First-principles data

Calculations on half-Heusler SnPtTh with AMSET without the carriers' screening of phonons (r²SCAN's bands fitted to HSE06's, with spin-orbit coupling) yield a fraction of hole scattering due to polar phonons in the pure crystal at 600 K of 83 %, a ratio of the maximum p-type power factor along the best axis to the worst-axis power factor at the same carrier concentration (AMSET, 600 K) of 1.0, a peak thermoelectric power factor (PF) for holes along the most favorable axis calculated with AMSET at 600 K of 175.6 μW/(cm K²), a p-type conductivity at p = 10¹⁹ cm⁻³ and 600 K (AMSET) of 206 S/cm and a hole mobility at p = 10¹⁹ cm⁻³ and 600 K (AMSET) of 129 cm2/V·s.
With phonons alone in PBEsol, with the spins held in order, at 300 K, we obtain for Fe2Co4GaSi in P4/mmm an intrinsic (phonon-limited) resistivity ρ at room temperature of 6.55 uOhm cm and an electronic mean free path ℓ (300 K, phonon scattering only) of 18.2 nm.
With r²SCAN+rVV10, we obtain for CsSmMnSe3 in Cmcm a ρ of 5.13 g/cm3 and a decomposition energy (negative if stable) of -2 meV atom⁻¹.
Calculations on CdTbRbTe3 in Cmcm with r²SCAN+rVV10 yield an incompressibility of 23 GPa.
Experimentally, Cu3SbS3 (P21/c) has a formation enthalpy of -189.3 kJ/mol (powder, 298 K, EMF with solid electrolyte). With r2SCAN, we obtain for Cu3SbS3 in P2_12_12_1 a heat of formation of -0.27 eV/atom.
Experiment gives CuInS2 (I-42d) a volume of 21.20 Å³/atom (diffraction). With r²SCAN+rVV10, we obtain for chalcopyrite CuInS2 in I-42d an average volume per atom of 20.9 A^3/atom.
With HSE06, we obtain for Ru2Y7Te2 in Imm2 a calculated E_g of 0.00 eV.
Calculations on ilmenite-type ZnGeO3 in R-3 with HSE06 yield a calculated E_g of 4.45 eV.
With HSEsol, we obtain for ordered In0.5Al0.5Sb in P-4m2 a magnetic moment of 0.00 μ_B/atom.
With r2SCAN, we obtain for the (010) surface of Zr2Se3 in C2/m a WF of 4.24 eV.
With PBEsol, we obtain for ScCa5O6 in C2/m a room-temperature resistivity of 24.9 uOhm cm.
With r²SCAN+rVV10, from the Fermi surface, we obtain for TaMoTe4 in Pmn21 a mean plasma frequency of 2.26 eV.
When Bi2Te3 (R-3m) is measured, the thermal conductivity is 1.5 W/(m K) (rhombohedral, in the basal plane, approximate value). With r²SCAN+rVV10, we obtain for tellurobismuthite (Bi2Te3) (temperature: 300) a max. principal κ_L (300 K, BTE, r2SCAN) of 2.21 W/m·K, an isotope-pure κ_ph at room temperature, averaged over directions (BTE, r2SCAN) of 1.73 W/m·K, a Γ_4ph/Γ_total of heat-carrying phonons at room temperature (r2SCAN, BTE) of 8.9 %, a phonon MFP at 50% of cumulative κ_L at room temperature from the Boltzmann transport equation with r2SCAN of 23.9 nm, a lattice thermal conductivity along the a axis at room temperature from the Boltzmann transport equation with r2SCAN of 2.21 W/m·K and a κ_lat,b (300 K, BTE, r2SCAN) of 2.21 W/m·K.
With r2SCAN, we obtain for LaNa3O3 in Pm-3m (temperature: 300, carriers: electrons, doping: 19) an electron drift mobility along the second-best axis at room temperature from AMSET of 61 cm2/V·s, a POP share of the total electron scattering rate at room temperature (pure crystal) of 100 %, an electron POP scattering rate at room temperature (undoped crystal) of 63.8 per ps, an electron mobility at n = 10¹⁹ cm⁻³ and 300 K (AMSET) of 68 cm2/V·s, an n-type electrical conductivity from AMSET at a carrier density of 10¹⁹ cm⁻³ and T = 300 K of 109 S/cm and a maximum n-type power factor along the best axis at room temperature (AMSET) of 3.2 μW/(cm K²).
Measurements on NaYSe2O6 (Pna21) find a density of 4.132 g/cm³ (single crystal, calculated from X-ray cell, X-ray diffraction). Calculations on NaYSe2O6 in R3 with r²SCAN+rVV10 yield a ρ of 4.12 g/cm3, a decomposition energy (negative if stable) of 83 meV atom⁻¹ and a cohesive energy (E_coh) of 4.67 eV/atom.
Experimentally, Gd3Sc2Ga3O12 (Ia-3d) has a density of 6.5 g/cm³ (garnet, single crystal, undoped). With r2SCAN, we obtain for Gd3Sc2Ga3O12 in Ia-3d a ρ of 6.43 g/cm3, a decomposition energy (negative if stable) of -32 meV atom⁻¹ and a cohesive energy (E_coh) of 6.36 eV/atom.